Calculated properties

FeNi$_{3}$ (#139) by DFT (PBE) → crystallographic density D$_{x}$ 8.669 g/cc, average distance from each atom to its closest neighbor 2.504 Å, lattice constant a 3.541 Å, lattice parameter c 7.087 Å, d$_{min}$(Ni–any atom) 2.504 Å
GaAuS$_{2}$ (#156) by r2SCAN+D3(BJ) → crystallographic density D$_{x}$ 6.223 g/cc, average distance from each atom to its closest neighbor 2.368 Å, lattice constant a 3.924 Å, lattice parameter c 13.24 Å, mean Au-site bond distance (CN = 4) 2.354 Å
Al$_{4}$Ni$_{3}$Pt (#6) by DFT (PBEsol) → crystallographic density D$_{x}$ 7.870 g/cc, average distance from each atom to its closest neighbor 2.426 Å, lattice constant a 5.056 Å, cell parameter along the b axis 3.918 Å, lattice parameter c 5.337 Å, conventional-cell β 107.0 °
Mn (#225) by DFT (PBE) (remark: doubtful) → crystallographic density D$_{x}$ 8.437 g/cc, average distance from each atom to its closest neighbor 2.482 Å, lattice constant a 3.510 Å, mean Mn-site bond distance (CN = 12) 2.482 Å [experiment: Mn (I-43m): density 7.4 g/cm³ (293 K)]
InTe (#225), -1% [001] uniaxial strain by DFT (PBE) → crystallographic density D$_{x}$ 6.518 g/cc, average distance from each atom to its closest neighbor 3.112 Å, d$_{min}$(In–first shell) 3.112 Å, longest In–neighbour distance in the first coordination sphere 3.150 Å, average transverse strain 0.208 % [experiment: unstrained InTe (I4/mcm): density 6.29 g/cm³ (298 K)]
S (Pm-3m) by r2SCAN meta-GGA → crystallographic density D$_{x}$ 3.138 g/cc, average distance from each atom to its closest neighbor 2.569 Å, lattice constant a 2.569 Å, mean S-site bond distance (CN = 6) 2.569 Å [experiment: S (S8 molecular solid, Fddd): density 2.07 g/cm³ (298 K)]
LaAuO$_{2}$ (#194) by DFT (PBE) → crystallographic density D$_{x}$ 7.765 g/cc, average distance from each atom to its closest neighbor 2.126 Å, lattice constant a 3.895 Å, lattice parameter c 11.97 Å, mean La-site bond distance (CN = 6) 2.451 Å
VMoS$_{4}$ (#187) by rev-vdW-DF2 → crystallographic density D$_{x}$ 4.365 g/cc, average distance from each atom to its closest neighbor 2.380 Å, lattice constant a 3.164 Å, lattice parameter c 12.07 Å, mean S-site bond distance (CN = 3) 2.380 Å
ordered Ge$_{0.125}$Si$_{0.875}$ (#121) by DFT (PBE) → crystallographic density D$_{x}$ 2.688 g/cc, average distance from each atom to its closest neighbor 2.373 Å, lattice constant a 5.499 Å, lattice parameter c 11.00 Å, mean Ge-site bond distance (CN = 4) 2.417 Å
GaInSc$_{2}$N$_{4}$ (#156), P3m1 ordering, 30% unlike pairs by DFT (PBE) → crystallographic density D$_{x}$ 4.810 g/cc, average distance from each atom to its closest neighbor 2.067 Å, lattice constant a 3.480 Å, lattice parameter c 21.76 Å
Na (P63/mmc) by DFT (PBE) → crystallographic density D$_{x}$ 1.029 g/cc, average distance from each atom to its closest neighbor 3.708 Å, lattice constant a 3.708 Å, lattice parameter c 6.232 Å, mean Na-site bond distance (CN = 12) 3.744 Å [experiment: density 1.009 g/cm³ (hcp, 5 K, X-ray), a = 3.767, c = 6.154 Å (α)]
Sn$_{4}$Mn$_{6}$LuGe$_{2}$ (#191) by DFT (PBE) → crystallographic density D$_{x}$ 8.780 g/cc, average distance from each atom to its closest neighbor 2.639 Å, lattice constant a 5.327 Å, lattice parameter c 8.655 Å, mean Lu-site bond distance (CN = 20) 3.215 Å
Ti$_{2}$SnSr$_{3}$O$_{9}$ (#123) by DFT (PBE) → crystallographic density D$_{x}$ 5.383 g/cc, average distance from each atom to its closest neighbor 2.140 Å, lattice constant a 4.002 Å, lattice parameter c 11.97 Å, mean Sr-site bond distance (CN = 12) 2.827 Å
V2CN (R-3m) by DFT (PBE) → crystallographic density D$_{x}$ 5.980 g/cc, average distance from each atom to its closest neighbor 2.049 Å, lattice constant a 2.930 Å, lattice parameter c 14.34 Å, mean V-site bond distance (CN = 6) 2.072 Å
Mn2NiAuAs2 (R3m) by DFT (PBE) → crystallographic density D$_{x}$ 8.158 g/cc, average distance from each atom to its closest neighbor 2.478 Å, lattice constant a 4.145 Å, lattice parameter c 21.15 Å, average distance from the As site to the atoms in its nearest-neighbour shell 2.712 Å
Pd$_{5}$CoFe$_{4}$ (#123) by DFT (PBEsol) → crystallographic density D$_{x}$ 10.33 g/cc, average distance from each atom to its closest neighbor 2.638 Å, lattice constant a 2.653 Å, lattice parameter c 18.61 Å, mean Pd-site bond distance (CN = 12) 2.646 Å
Ni$_{2}$LaBaO$_{6}$ (#123) by DFT (PBE) → crystallographic density D$_{x}$ 6.932 g/cc, average distance from each atom to its closest neighbor 2.092 Å, lattice constant a 3.875 Å, lattice parameter c 7.809 Å, mean Ni-site bond distance (CN = 6) 1.950 Å
B2 IrAl by DFT (PBE) → crystallographic density D$_{x}$ 13.27 g/cc, average distance from each atom to its closest neighbor 2.612 Å, lattice constant a 3.016 Å, mean Ir-site bond distance (CN = 8) 2.612 Å [experiment: density 13.709 g/cm³ (X-ray), a = 2.983 Å (CsCl type)]
ordered Sc$_{0.6}$Ga$_{0.4}$N (#71) by DFT (PBEsol) → crystallographic density D$_{x}$ 5.460 g/cc, average distance from each atom to its closest neighbor 2.148 Å, lattice constant a 3.094 Å, cell parameter along the b axis 4.442 Å, lattice parameter c 15.24 Å, mean Ga-site bond distance (CN = 6) 2.155 Å
Al$_{3}$Ru (#187) by DFT (PBEsol) → crystallographic density D$_{x}$ 5.005 g/cc, average distance from each atom to its closest neighbor 2.600 Å, lattice constant a 2.884 Å, lattice parameter c 8.382 Å, mean Ru-site bond distance (CN = 6) 2.521 Å
CeCo2Ge2 (I4/mmm) by DFT (PBEsol) → crystallographic density D$_{x}$ 8.463 g/cc, average distance from each atom to its closest neighbor 2.480 Å, lattice constant a 3.999 Å, lattice parameter c 9.893 Å, mean Co-site bond distance (CN = 4) 2.322 Å [experiment: a = 4.09, c = 10.23 Å (ThCr2Si2-type tetragonal, 300 K, powder x-ray diffraction)]
VBiS$_{4}$ (#187), (10-10)-layered antiferromagnetic order by PBE+D3(BJ) → crystallographic density D$_{x}$ 5.589 g/cc, average distance from each atom to its closest neighbor 2.558 Å
PtMoS2Te2 (P3m1) by rVV10 → crystallographic density D$_{x}$ 7.480 g/cc, average distance from each atom to its closest neighbor 2.574 Å, lattice constant a 3.494 Å, lattice parameter c 12.81 Å, mean Pt-site bond distance (CN = 6) 2.636 Å
FePI (#31) by DFT (PBEsol) → crystallographic density D$_{x}$ 6.814 g/cc, average distance from each atom to its closest neighbor 2.341 Å, lattice constant a 3.540 Å, cell parameter along the b axis 5.046 Å, lattice parameter c 5.832 Å, mean P-site bond distance (CN = 3) 2.244 Å